Bi4SiSe7 (P-3m1) was studied in r²SCAN+rVV10, where its formation enthalpy equals -0.33 eV atom⁻¹.
Within r2SCAN meta-GGA, Mn2VGe (Fm-3m) is found to have a formation enthalpy of -0.25 eV atom⁻¹.
Within r²SCAN+rVV10, Sc5Si3 (P63/mcm) is found to have a formation enthalpy of -0.83 eV atom⁻¹. Experimentally, Sc5Si3 (P63/mcm) has a formation enthalpy of -719.1 kJ/mol (solute-solvent drop calorimetry at 1473 K).
Within r²SCAN+U, MoNaO3 (P21/c) is found to have a formation enthalpy of -2.07 eV atom⁻¹.
Within r²SCAN+U, ZrCu28La3O48 (Fmm2) is found to have a formation enthalpy of -0.98 eV atom⁻¹.
Al2Zn3Se6 (R3) was studied in HSE06 hybrid DFT, where its formation enthalpy equals -0.93 eV atom⁻¹.
SbTe2F6 (P-1) was studied in r²SCAN+rVV10, where its formation enthalpy equals -2.01 eV atom⁻¹.
Al9In8ScAg18O36 (P-3m1) was studied in r²SCANh, where its formation enthalpy equals -1.69 eV atom⁻¹.
TaTiN3 (Pnma) was studied in HSE06 hybrid DFT, where its formation enthalpy equals -1.15 eV atom⁻¹.
Within r²SCAN+rVV10, half-Heusler YPdBi (F-43m) is found to have a formation enthalpy of -1.05 eV atom⁻¹.
SbO5As (P212121) was studied in r2SCAN meta-GGA, where its formation enthalpy equals -1.39 eV atom⁻¹.
Within r²SCAN+U, α-GaAgO2 (R-3m) is found to have a formation enthalpy of -1.50 eV atom⁻¹.
Within r²SCAN+rVV10, chalcopyrite SnZnP2 is found to have a formation enthalpy of -0.27 eV atom⁻¹. As measured, it has a formation enthalpy of -86.6 kJ/mol.
Within r²SCAN+rVV10, ordered Mg0.2Hg0.8Se (I-4) is found to have a formation enthalpy of -0.46 eV atom⁻¹.
Within r²SCAN+rVV10, Sc3SbTe2 (Immm) is found to have a formation enthalpy of -1.27 eV atom⁻¹.
Within r²SCAN+rVV10, YAlO3 (Pnma) is found to have a formation enthalpy of -3.71 eV atom⁻¹. As measured, YAlO3 (Pnma) has a formation enthalpy of -1813.4 kJ/mol (perovskite, 298 K).